Computed values

[HSE06] orthorhombic Li2SiTe3 in No. 44: calculated direct band gap = 0.903 eV, directionally averaged hole effective mass (harmonic mean) = 0.678 mₑ
[PBEsol] cubic SnHg3S4 in No. 215, biaxial ε∥ = +1%, (001) plane: strain energy per atom = 0.538 meV atom⁻¹, mean in-plane stress (negative in compression) = 0.319 GPa
[PBEsol] rhombohedral LaY3Hf4O14 in No. 166, biaxial ε∥ = -0.5%, (0001) plane (remark: doubtful): directionally averaged hole effective mass (harmonic mean) = 0.753 mₑ
[HSE06] cubic CsPCl6 in No. 216: volumetric mass density = 2.198 g cm⁻³, mean nearest-neighbor separation = 2.344 Å, lattice parameter along the a axis = 10.44 Å, average distance from the P site to its 6 nearest neighbors = 2.148 Å
[rVV10] triclinic C10H5ClO3 in No. 2, pressure: 2 GPa: V/N = 9.7 Å³/atom [observed: C10H5ClO3 (P-1) at ambient pressure: volume 11.05 Å³/atom (100 K, diffraction)]
[MACE-MPA-0 (machine-learned potential)] tetragonal ZnSe in No. 136, biaxial ε∥ = +1.5%, (100) plane: strain energy per atom = 2.141 meV atom⁻¹, mean in-plane stress (negative in compression) = 1.042 GPa
[r²SCAN] BaZrS3 in I4/mcm: Hill shear modulus = 35.82 GPa, Young's modulus (Voigt–Reuss–Hill average) = 92.82 GPa, c11 = 116.2 GPa, c12 = 46.14 GPa, c13 = 52.30 GPa [observed: BaZrS3 (Pnma): Young's modulus 84.2 GPa (single crystal, nanoindentation)]
[HISS] monoclinic Zn4S2SeTe in No. 6, biaxial ε∥ = -0.8%, (001) plane: calculated E_gap = 2.02 eV
[PET-OMat-S (machine-learned potential)] orthorhombic MgSiN2, +1.6% uniaxial strain parallel to [001]: V/N = 11.0 Å³/atom
[HSE06] orthorhombic BeSiN2, biaxial ε∥ = +0.75%, (001) plane: V/N = 8.4 Å³/atom [observed: unstrained BeSiN2 (Pna21): volume 8.36 Å³/atom (diffraction)]
[PBEsol] orthorhombic Au3Ag4 in No. 71, +0.75% uniaxial strain parallel to [100]: calculated E_gap = 0.00 eV
[rVV10] cubic TiFe4Ir in No. 216, +2.4% uniaxial strain parallel to [001]: strain energy per atom = 4.209 meV atom⁻¹, tension-positive uniaxial stress = 4.412 GPa
[SevenNet-0 (machine-learned potential)] hexagonal Y3PdNiCuIn3 in No. 174: c44 = 17.66 GPa, VRH Poisson's ratio = 0.417, polycrystalline P-wave velocity = 3.707 km s⁻¹, polycrystalline transverse sound velocity = 1.397 km s⁻¹, elastic-constant Debye temperature TD = 170.5 K
[GW (G₀W₀@r2SCAN)] Sc2S2Te in Immm, +3% biaxial strain in the (001) plane: calculated direct band gap = 2.539 eV
[MACE-MPA-0 (machine-learned potential)] rhombohedral BeCu4S5 in No. 160, biaxial ε∥ = +0.5%, (11-20) plane: V/N = 17.4 Å³/atom
[HSE06] monoclinic SrMg2NiF8 in No. 10, uud state: maximum spin magnetic moment on a single atom = 1.767 Bohr magnetons, relative energy E_rel (ferromagnetic start = 0) = -0.178 meV per Ni atom
[r²SCAN] trigonal CsKNaSb in No. 164: elastic-constant Debye temperature TD = 158.4 K
[r2SCANh] rhombohedral SnC in No. 160: V/N = 15.9 Å³/atom
[MACE-MPA-0 (machine-learned potential)] WGe2 in I4/mmm, +1.2% biaxial strain in the (110) plane: V/N = 15.8 Å³/atom
[HSE06] orthorhombic WCuAl in No. 74: ΔEf = -0.06 eV/atom
[LDA] rhombohedral NiSe2 in No. 166: V/N = 18.8 Å³/atom [observed: NiSe2 (Pa-3): volume 17.65 Å³/atom (diffraction)]
[PBEsol] trigonal Mn2Rh3Sb in No. 164, biaxial ε∥ = +1.5%, (0001) plane: magnetic moment per atom = 1.57 μB/atom
[PBEsol] MgBi2O4 in C2/m: calculated E_gap = 1.47 eV
[PBEsol] tetragonal CoPt4 in No. 139, biaxial ε∥ = +1.6%, (001) plane (remark: doubtful): magnetocrystalline anisotropy energy (MAE, easy axis positive) = 0.166 meV atom⁻¹, uniaxial magnetocrystalline anisotropy constant Ku (positive for easy axis) = 1.850 MJ/m³, strain energy per atom = 7.433 meV atom⁻¹